First-principles data

[WC] Ru6Ge2Si [P-6, No. 174], +1% biaxial strain parallel to (0001): DOS near E_F (about ±0.2 eV) = 0.814 states/eV per atom
[PBE0@PBE] CdZnSe2 [P3m1, No. 156], under 6 GPa pressure: calculated bandgap energy = 2.58 eV [measured: CdZnSe2 (alloy, F-43m) at ambient pressure: band gap = 2.1 eV (experimental value quoted from Adachi's 2009 compilation)]
[r2SCAN meta-GGA] GaPb [R-3m, No. 166] (remark: doubtful: it includes the strain energy of another functional's geometry): formation energy per atom = 0.19 eV atom⁻¹
[DFT (PBEsol)] InAlPAs [Pm]: mean atomic volume = 24.0 Å³/atom
[SevenNet-l3i5 (machine-learned potential)] YSc4AlN6 [C2]: minimum optical phonon frequency ω_min at the Γ point (imaginary modes negative) = 126.3 1/cm
[PET-MAD-S 1.6 (machine-learned potential)] wurtzite AlN, (0001) biaxial strain, ε_∥ = +1.5%, ε_⊥ = 0: ΔE vs. the undeformed cell = 7.130 meV/atom, average of the two in-plane principal stresses (tension taken as positive) = 7.010 GPa
[WC] BaSr3F8 [R-3m, No. 166]: calculated minimum direct energy gap = 6.979 eV
[PET-OMat-S (machine-learned potential)] GdHgPb [P63/mmc, No. 194]: stiffness matrix element C44 = 26.23 GPa, polycrystalline Poisson's ratio ν (Hill average) = 0.406
[DFT (PBEsol)] MnMoN2 [P63/mmc, No. 194] (remark: doubtful): spin polarization ratio near the Fermi energy = -9.51 %
[r2SCAN meta-GGA] InAlO3 [R3c]: formation energy per atom = -2.56 eV atom⁻¹
[DFT (PBE)] TiNbAl2 [Pmmm], on the lattice of TiWAl2: DOS near E_F (about ±0.2 eV) = 0.684 states/eV per atom, mean Fermi speed = 3.778 10⁵ m/s
[HSE06@PBE] H2SO3 [P1, No. 1]: calculated minimum direct energy gap = 7.112 eV
[r2SCAN meta-GGA] L21 Rh2CuSn, +3.6% biaxial strain parallel to (001): calculated bandgap energy = 0.00 eV
[HSE06 hybrid DFT] Ag2LiScCl6 [Fm-3m, No. 225], under 3 GPa pressure: calculated minimum direct energy gap = 3.166 eV
[GFN1-xTB (tight binding)] SnSiGe2 [P3m1, No. 156], -0.8% biaxial strain parallel to (0001): ΔE vs. the undeformed cell = 1.273 meV/atom, average of the two in-plane principal stresses (tension taken as positive) = -0.972 GPa
[DFT (PBE)] In2B2PSbAs2 [C2, No. 5]: minimum optical phonon frequency ω_min at the Γ point (imaginary modes negative) = 71.20 1/cm
[PW91] Co3NiSi8 [R-3m, No. 166], +3% biaxial strain parallel to (0001): DOS near E_F (about ±0.4 eV) = 0.315 states/eV per atom
[r2SCAN+D3(BJ)] 2H-NbTe2 [P63/mmc, No. 194]: density = 7.085 g/cm³, avg. NN distance r_NN = 2.797 Å, cell length a = 3.681 Å, length of lattice vector c = 13.91 Å, average Te-site bond length (3 nearest neighbors) = 2.797 Å [measured: NbTe2 (C2/m): density = 7.6 g/cm³]
[DFT (PBEsol)] SnSi2O6 [C2, No. 5], (001) biaxial strain, ε_∥ = -2.25%, ε_⊥ = 0: avg. NN distance r_NN = 1.661 Å, minimum first-shell coordination distance d_min of Si = 1.622 Å, distance from Si to its farthest first-shell neighbor = 1.639 Å
[DFT (PBE)] WMoS4, free-standing 2D crystal, at the lattice parameters of WMoSe4: E_vac − E_VBM = 5.60 eV
[r2SCAN meta-GGA] Cr2O3 [R-3c], -1% biaxial strain in the (10-10) plane: total magnetic moment per atom = 0.00 μ_B/atom
[DFT (PBEsol)] BaAuInAs2 [P3m1], +3% uniaxial strain along [0001], other dimensions held: ΔE vs. the undeformed cell = 4.860 meV/atom, stress along the uniaxial loading direction (positive for tension) = 2.019 GPa
[r2SCAN+rVV10] Sn3Si4C3Ge4 [R3m]: mean atomic volume = 18.3 Å³/atom
[PBE+D3(BJ)] GaAl2PN4 [Pmm2, No. 25]: density = 3.503 g/cm³, avg. NN distance r_NN = 1.788 Å, cell length a = 3.280 Å, length of lattice vector b = 5.858 Å, length of lattice vector c = 5.197 Å, avg. 1NN shell distance (P site) = 1.736 Å